| Compound | Symmetry | System | measured | Theory | Remark | Result |
|---|---|---|---|---|---|---|
| PtS2 (platinum disulfide) | No. 58 | - | PtS2 (hexagonal, P-3m1): density 7.66 g/cm³ (powder) | PBEsol | - | volumetric mass density 8.136 g/cc; average distance from each atom to its closest neighbor 2.390 angstrom; a 5.254 angstrom; lattice parameter b 5.466 angstrom; lattice parameter c 3.684 angstrom; average nearest-neighbor distance at the 6-coordinate Pt site 2.397 angstrom |
| Al3GaAs4 | P-43m | - | Ga0.25Al0.75As (alloy, F-43m): band gap 2.0 eV (300 K, indirect, Schottky barrier photoresponse) | HSE06 | - | theoretical bandgap 1.83 eV |
| rock-salt LaN | Fm-3m | +4.5% shear strain between [110] and [001] | - | HSEsol | - | theoretical bandgap 0.69 eV |
| K2TaNbO6 | P4/mmm | -2.4% uniaxial strain along [001] | - | PBE | - | frequency of the lowest Γ-point optical mode (negative values denote imaginary frequencies) -234.9 cm⁻¹ |
| Y2VPO8 | No. 119 | (001) in-plane biaxial strain of -3% | - | r2SCAN | - | a 6.815 angstrom; lattice parameter c 6.275 angstrom; volumetric mass density 4.418 g/cc; average distance from each atom to its closest neighbor 1.720 angstrom; minimum first-shell distance around P 1.539 angstrom; first-shell P bond distance (max.) 1.539 angstrom |
| Sr2CuO3 (distrontium cuprate) | No. 71 | (001) in-plane biaxial strain of +1.5% | - | PET-OMat-S (machine-learned potential) | - | strain energy 3.270 meV atom⁻¹; direction-averaged in-plane stress σip (positive for tension) 2.274 GPa |
| CaZrO3 | P3m1 | - | - | LDA | - | theoretical smallest valence-to-conduction band gap at the same k-point 3.619 eV |
| K3Sr | No. 221 | - | - | r2SCAN | - | volumetric mass density 1.207 g/cc; average distance from each atom to its closest neighbor 4.637 angstrom; a 6.557 angstrom; average nearest-neighbor distance at the 12-coordinate K site 4.637 angstrom |
| Sn2Zn3As2O2 | No. 139 | - | - | PBE | doubtful | electronic DOS in a window of about ±0.2 eV centered on the Fermi energy 0.055 states/eV per atom |
| BaCoO2 | No. 152 | - | - | r2SCAN | - | largest atomic spin magnetic moment 2.440 μB |
| LuAlO3 (LuAP) | No. 161 | - | - | LDA | - | mh* (harmonic average over directions) 1.771 mₑ |
| ScAlO3 (scandium aluminate) | No. 155 | -1% strain applied along the [0001] axis | unstrained ScAlO3 (Pnma): volume 9.30 Å³/atom (293 K, diffraction) | rigid-ion Morse (force field) | - | atomic volume 10.1 Å3/atom |
| ordered Zn0.25Cd0.25Hg0.5S0.5Te0.5 | No. 156 | (0001) in-plane biaxial strain of +2% | - | PET-OMat-S (machine-learned potential) | - | strain energy 5.377 meV atom⁻¹; direction-averaged in-plane stress σip (positive for tension) 1.410 GPa |
| ordered In0.5Al0.5Sb | No. 160 | - | - | PET-OMat-S+D3(BJ) (machine-learned potential) | - | E_f -0.03 eV/atom |
| ZnB2CSi | No. 31 | +2.4% strain applied along the [100] axis | - | PBEsol | - | a 2.949 angstrom; lattice parameter b 10.87 angstrom; lattice parameter c 3.943 angstrom; volumetric mass density 3.341 g/cc; average distance from each atom to its closest neighbor 1.837 angstrom; minimum first-shell distance around Si 2.066 angstrom |
| rock-salt LaP | Fm-3m | +3% biaxial strain in the (001) plane | - | PBEsol+SOC | doubtful | electronic DOS in a window of about ±0.2 eV centered on the Fermi energy 0.101 states/eV per atom |
| ordered HgSe0.5Te0.5 | No. 156 | +2.4% strain applied along the [11-20] axis | - | PBEsol | - | mean ε_trans -0.916 % |
| Y3ScO6 | No. 146 | (10-10) in-plane biaxial strain of +1% | - | PBEsol | - | theoretical bandgap 4.54 eV |
| YAgSTe | No. 25 | (001) in-plane biaxial strain of -1% | - | r2SCAN | - | atomic volume 25.6 Å3/atom |
| ordered Mg0.5Zn0.5O | No. 65 | - | Mg0.5Zn0.5O (alloy, P63mc): band gap 4.5 eV (film) | r2SCAN | - | theoretical bandgap 2.63 eV |
| cubic PTO | - | - | C11 234 GPa (cubic paraelectric, 783 K), C44 62 GPa (cubic paraelectric, 783 K); PbTiO3 (P4mm): Young's modulus 81 GPa (298 K) | r2SCAN | - | G_Hill 103.2 GPa; polycrystalline Young's modulus (Hill) 262.7 GPa; single-crystal elastic constant C11 320.2 GPa; single-crystal elastic constant C12 129.2 GPa; single-crystal elastic constant C44 108.6 GPa |
| ZrSnSe4 | No. 12 | +1% strain applied along the [001] axis | - | LDA | doubtful | electronic DOS in a window of about ±0.2 eV centered on the Fermi energy 0.291 states/eV per atom |
| ordered Hf0.125Ti0.875Si | No. 6 | -0.5% strain applied along the [010] axis | - | MACE-MPA-0 (machine-learned potential) | - | atomic volume 15.0 Å3/atom |
| ordered In0.5Ga0.25Al0.25Sb0.25As0.75 | No. 25 | +1% strain applied along the [010] axis | - | PET-OMAD-S (machine-learned potential) | - | atomic volume 26.9 Å3/atom |
| ordered In0.4Ga0.2Al0.4Sb | No. 8 | (001) in-plane biaxial strain of -4.5%, no out-of-plane cell relaxation | - | HSE06@PBE | - | theoretical bandgap 1.07 eV |
| CrVO4-type ferric phosphate | - | antiferromagnetic order between adjacent (001) planes | FePO4 (Pnma): ordered moment 4.15 μB (for Fe, at 2 K, by neutron diffraction, on a powder) | r2SCAN | - | largest atomic spin magnetic moment 4.155 μB; ΔE relative to the FM-initialized calculation -37.89 meV per Fe atom |
| HfSi5C6 | No. 156 | - | - | GFN1-xTB (tight binding) | - | theoretical smallest valence-to-conduction band gap at the same k-point 1.382 eV |
| BaHfCr2O7 | Imma | - | - | r2SCAN | - | net magnetization 0.36 μB per atom |
| ordered SnGe0.5Si1.5N4 | No. 6 | (010) in-plane biaxial strain of -2% | - | PBE | - | average electron effective mass 0.33 mₑ |
| PbBi2SnO6 | R3 | - | - | HSE06 | - | theoretical bandgap 3.17 eV |
| Si2CGe | No. 6 | external pressure of 4.5 GPa | - | PBEsol | - | electronic DOS in a window of about ±0.2 eV centered on the Fermi energy 0.081 states/eV per atom |
| PbCdSeTe | R3m | - | - | HSE06@PBE | - | theoretical bandgap 1.34 eV |